Ba2SrHf2O7 (I4/mmm, no. 139) by DFT (r2SCAN) => electron band mass 0.80 m_0
zinc(II) selenide, +3% uniaxial strain along [001] by DFT (PBEsol) => atomic volume 22.5 Å³ per atom [measured: unstrained ZnSe (F-43m): volume 22.76 Å³/atom (diffraction)]
Ga2SSe2 (I4_1md, no. 109) by DFT (r2SCAN) => electron band mass 0.24 m_0
Sc3Hf2AlRh6 (Immm, no. 71), -3.6% biaxial strain in the (010) plane by DFT (PBEsol) => mean density of states in a window of roughly ±0.4 eV centred on EF 0.502 states/eV per atom, strain energy 4.802 meV/atom, average in-plane normal stress (+ tensile, − compressive) -2.447 GPa
B20 PtAl (P2_13, no. 198) by DFT (PBEsol) => atomic volume 14.4 Å³ per atom
CaMoAsO6 (P312, no. 149), on the lattice of BaMoAsO6 by hybrid DFT (HSE06) => theoretical band gap 0.00 eV
Zn3Ga5 (R-3m) by LAK => mean density of states in a window of roughly ±0.2 eV centred on EF 0.296 states/eV per atom
Cs2ScCl5 (P4/mmm, no. 123) by DFT (r2SCAN) => E_f -2.44 eV/atom